{"compound": "YCu₃₁O₄₈", "space_group": "R3, rhombohedral", "method": "r²SCAN+U", "largest atomic moment [μB]": 0.89, "lead of parallel spins over the best other order [meV per magnetic atom]": -79}
{"compound": "RaHf3V8O24", "space_group": "P-1", "method": "HSE06", "remark": "the magnetic order is undecided", "largest atomic moment [μB]": 0.71, "magnetisation [T]": 0.13, "lead of parallel spins over the best other order [meV per magnetic atom]": 0.0}
{"compound": "LiGdAg7Hg16Ga7S32", "space_group": "P-42m", "method": "r2SCAN", "remark": "the magnetic order is undecided", "largest atomic moment [μB]": 6.97, "magnetisation [T]": 0.05, "lead of parallel spins over the best other order [meV per magnetic atom]": 0.0}
{"compound": "Nb₃Cr₃N", "space_group": "Fd-3m, cubic", "method": "r2SCAN", "largest atomic moment [μB]": 1.08, "magnetisation [T]": 0.08, "size of the spin polarisation at Fermi level [%]": 42}
{"compound": "Ba35GdGe15SiO4", "space_group": "Pm", "method": "r2SCAN", "largest atomic moment [μB]": 7.21, "magnetisation [T]": 0.00, "lead of parallel spins over the best other order [meV per magnetic atom]": -1}
{"compound": "2H-vanadium(IV) sulfide", "method": "r²SCAN+rVV10", "largest atomic moment [μB]": 0.91, "magnetisation [T]": 0.00, "lead of parallel spins over the best other order [meV per magnetic atom]": -2}
{"compound": "Nd₂Ru₂Al₂B", "space_group": "I4/mmm, tetragonal", "method": "r2SCAN", "remark": "4f moments left out", "largest atomic moment [μB]": 0.12, "magnetisation [T]": 0.09, "size of the spin polarisation at Fermi level [%]": 36}
{"compound": "Bi2CuO4", "space_group": "P4/ncc", "method": "r2SCAN", "largest atomic moment [μB]": 0.62, "magnetisation [T]": 0.00, "lead of parallel spins over the best other order [meV per magnetic atom]": -11, "observed": "ordered moment = 0.93 μB (for Cu, 1.5 K, neutron powder diffraction)"}
{"compound": "TlRh₃O₆", "space_group": "Cmmm, orthorhombic", "method": "r2SCAN", "remark": "the magnetic order is undecided", "largest atomic moment [μB]": 0.59, "magnetisation [T]": 0.00, "size of the spin polarisation at Fermi level [%]": 0.00, "lead of parallel spins over the best other order [meV per magnetic atom]": -1}
{"compound": "ordered Ta₅Te₂.₅Se₆.₅", "space_group": "Cm, monoclinic", "method": "r²SCAN+rVV10", "remark": "the magnetic order is undecided", "largest atomic moment [μB]": 0.16, "magnetisation [T]": 0.00, "size of the spin polarisation at Fermi level [%]": 0.00, "lead of parallel spins over the best other order [meV per magnetic atom]": -1}
{"compound": "V₆MoS₁₄", "space_group": "P6₃/m, hexagonal", "method": "r²SCAN+D4", "remark": "the magnetic order is undecided", "largest atomic moment [μB]": 0.83, "magnetisation [T]": 0.17, "size of the spin polarisation at Fermi level [%]": 60, "lead of parallel spins over the best other order [meV per magnetic atom]": 0.6}
{"compound": "Y4SiTe4", "space_group": "I4/m", "method": "r2SCAN", "remark": "the magnetic order is undecided", "largest atomic moment [μB]": 0.12, "magnetisation [T]": 0.01, "size of the spin polarisation at Fermi level [%]": 45}
{"compound": "NaTh₂S₃", "space_group": "P6₃/mmc, hexagonal", "method": "r2SCAN", "largest atomic moment [μB]": 0.16, "magnetisation [T]": 0.00, "size of the spin polarisation at Fermi level [%]": 0.00, "lead of parallel spins over the best other order [meV per magnetic atom]": -4}
{"compound": "Ca₂IrPd₇Al₂", "space_group": "Pmmm, orthorhombic", "method": "r2SCAN", "remark": "the magnetic order is undecided", "largest atomic moment [μB]": 0.44, "magnetisation [T]": 0.00, "size of the spin polarisation at Fermi level [%]": 0.00, "lead of parallel spins over the best other order [meV per magnetic atom]": 0.0}
{"compound": "GaTi36O18", "space_group": "P3m1", "method": "r2SCAN", "remark": "the magnetic order is undecided", "largest atomic moment [μB]": 0.12, "magnetisation [T]": 0.00, "size of the spin polarisation at Fermi level [%]": 2, "lead of parallel spins over the best other order [meV per magnetic atom]": 0.0}
{"compound": "Re₅Al₈", "space_group": "I4/mmm, tetragonal", "method": "r2SCAN", "remark": "the magnetic order is undecided", "largest atomic moment [μB]": 0.42, "magnetisation [T]": 0.06, "size of the spin polarisation at Fermi level [%]": 5, "lead of parallel spins over the best other order [meV per magnetic atom]": 2}
{"compound": "MnAg₃Au₂", "space_group": "C2/m, monoclinic", "method": "r2SCAN", "largest atomic moment [μB]": 4.34, "magnetisation [T]": 0.00, "size of the spin polarisation at Fermi level [%]": 0.00, "lead of parallel spins over the best other order [meV per magnetic atom]": -20}
{"compound": "Sc₃Hf₂N", "space_group": "R-3m, rhombohedral", "method": "r2SCAN", "remark": "the magnetic order is undecided", "largest atomic moment [μB]": 0.42, "magnetisation [T]": 0.09, "size of the spin polarisation at Fermi level [%]": 0.00, "lead of parallel spins over the best other order [meV per magnetic atom]": 0.0}
{"compound": "Fe2AlB2", "space_group": "I41/amd", "method": "r2SCAN", "largest atomic moment [μB]": 1.57, "magnetisation [T]": 0.77, "size of the spin polarisation at Fermi level [%]": 100, "lead of parallel spins over the best other order [meV per magnetic atom]": 69, "observed": "Fe2AlB2 (Cmmm): ordered moment = 1.3 μB (for Fe, 8 K, neutron powder diffraction); FeAl0.5B (alloy, Cmmm): saturation moment per atom = 0.488 μB (5 K, SQUID saturation magnetization)"}
{"compound": "CuZnGeO₄", "space_group": "P4₁22, tetragonal", "method": "HSE06", "largest atomic moment [μB]": 0.76, "magnetisation [T]": 0.00, "lead of parallel spins over the best other order [meV per magnetic atom]": -7}
{"compound": "NaCo₃O₆", "space_group": "C2/m, monoclinic", "method": "PBEsol", "remark": "the magnetic order is undecided", "largest atomic moment [μB]": 0.51, "magnetisation [T]": 0.00, "size of the spin polarisation at Fermi level [%]": 0.00, "lead of parallel spins over the best other order [meV per magnetic atom]": 0.0}
{"compound": "Mn₂GeSi₄O₁₂", "space_group": "C2, monoclinic", "method": "r²SCAN+U+rVV10", "largest atomic moment [μB]": 4.18, "magnetisation [T]": 0.00, "lead of parallel spins over the best other order [meV per magnetic atom]": -5}
{"compound": "ThCo₃", "space_group": "P6₃/mmc, hexagonal", "method": "r2SCAN", "largest atomic moment [μB]": 1.18, "magnetisation [T]": 0.51, "size of the spin polarisation at Fermi level [%]": 82, "lead of parallel spins over the best other order [meV per magnetic atom]": 14}
{"compound": "BaCu₃Ni₄(P₂O₇)₄", "space_group": "P2, monoclinic", "method": "r²SCAN+U", "largest atomic moment [μB]": 1.75, "magnetisation [T]": 0.02, "lead of parallel spins over the best other order [meV per magnetic atom]": -8}